Computed values

Compound; Symmetry; Case; Method; Calculated minimum direct band gap [eV]; experimental value
(110) chalcopyrite MgSiN₂ surface; -; thickness t = 9.8 Å; PBE+D3(BJ); 2.807; MgSiN2 (Pna21): smallest direct gap = 6.35 eV (film, optical transmittance)
Zn₂Hg₂Se₂TeS; R3m; -; HSE06; 0.666; -